BInNP (P3m1), -0.8% (0001) biaxial strain | PBE+D3 | mean atomic volume: 13.8 A^3/atom
CdS2SeTeZn3 (Cm), +1.5% (001) biaxial strain | PBEsol | mean atomic volume: 23.8 A^3/atom
C2CdMgS6 (R-3), +0.5% (0001) biaxial strain | PET-MAD-S 1.6 (machine-learned potential) | mean atomic volume: 19.4 A^3/atom
Mg2O3Zn (C2/m) | MACE-MPA-0 (machine-learned potential) | mean atomic volume: 9.8 A^3/atom
Cu2CdTiTe4 (I-42m), -1% uniaxial strain along [110] | PBE | mean atomic volume: 29.6 A^3/atom
GeO2Pd (R-3m), +2.4% (0001) biaxial strain | MACE-MPA-0 (machine-learned potential) | mean atomic volume: 12.8 A^3/atom
NbZr3O8 (P-4m2), -3% biaxial strain in the (001) plane | PBEsol | mean atomic volume: 10.4 A^3/atom
C6Ta4WZr (P3m1) | PBE | mean atomic volume: 11.3 A^3/atom
wurtzite GaAs (P63mc) | r²SCAN | mean atomic volume: 22.9 A^3/atom; vs measured: GaAs (F-43m): volume 22.59 Å³/atom (diffraction)
Se (P3_121) | LDA | mean atomic volume: 22.9 A^3/atom; vs measured: volume 26.10 Å³/atom (diffraction)
orthorhombic perovskite BaO3Ti, +1.2% (001) biaxial strain | PBE | mean atomic volume: 13.7 A^3/atom; vs measured: unstrained BaO3Ti (Amm2): volume 12.87 Å³/atom (diffraction)
Ca3CdF8 (Cmmm) | PBE | mean atomic volume: 13.9 A^3/atom
ordered Nb3In0.5Ga0.5 (Pm-3) | MACE-MPA-0 (machine-learned potential) | mean atomic volume: 18.1 A^3/atom
HgNSbTi (P3m1), pressurized to 2 GPa | PBE | mean atomic volume: 23.0 A^3/atom
Cs2LiInBr6 (P4/mmm), P4/mmm order with 33% unlike pairs | PBEsol | mean atomic volume: 33.4 A^3/atom
GaSi (F-43m) | PBE | mean atomic volume: 23.2 A^3/atom
ordered Mg0.5Zn0.5F2 (I4_1/amd) | PBE+D3 | mean atomic volume: 10.5 A^3/atom
ordered GaP0.5As0.5 (Cm), +1.2% (010) biaxial strain | MACE-MPA-0 (machine-learned potential) | mean atomic volume: 22.6 A^3/atom
perovskite F3MnRb (Pm-3m), -3% (001) biaxial strain | PET-OMat-S+D3(BJ) (machine-learned potential) | mean atomic volume: 15.1 A^3/atom
Br4InNa (P3m1), ε_[11-20] = -1%, uniaxial | PBE+D3(BJ) | mean atomic volume: 27.5 A^3/atom; vs measured: unstrained Br4InNa (P212121): volume 32.80 Å³/atom (diffraction)
CaTi2S4 (I41/amd) | PBEsol | mean atomic volume: 18.9 A^3/atom
AsGa3O12P2 (C2), +1.6% (100) biaxial strain | MACE-MPA-0+D3(BJ) (machine-learned potential) | mean atomic volume: 13.7 A^3/atom
HfN7Ti6 (C2/m), ε_[001] = -2.4%, uniaxial | r²SCAN | mean atomic volume: 9.7 A^3/atom
half-Heusler HfPtGe (F-43m) | PBEsol | mean atomic volume: 19.0 A^3/atom
Ag2CuAl9 (P4/mmm), +2.4% biaxial strain in the (001) plane | r²SCAN | mean atomic volume: 16.3 A^3/atom
ordered CGe2.5Si2.5 (P3m1) | GFN1-xTB (tight binding) | mean atomic volume: 19.3 A^3/atom
Pb2TiSnO6 (Pmm2), +0.5% uniaxial strain along [100] | PBE | mean atomic volume: 13.8 A^3/atom
TaNb2VO10 (Pm), +0.75% uniaxial strain along [100] | r2SCAN+D3(BJ) | mean atomic volume: 11.9 A^3/atom
Y2GaInN4 (Cm) | PET-OMAD-S+D3(BJ) (machine-learned potential) | mean atomic volume: 12.6 A^3/atom
CeCoFeGe2 (I-4m2), -1% (001) biaxial strain | PBEsol | mean atomic volume: 15.6 A^3/atom
bcc W | revPBE | mean atomic volume: 16.3 A^3/atom; vs measured: volume 15.85 Å³/atom (diffraction)
Co6Ge6Mg (P6/mmm), +1% (10-10) biaxial strain | r²SCAN | mean atomic volume: 12.9 A^3/atom; vs measured: unstrained Co6Ge6Mg (P6/mmm): volume 13.27 Å³/atom (diffraction)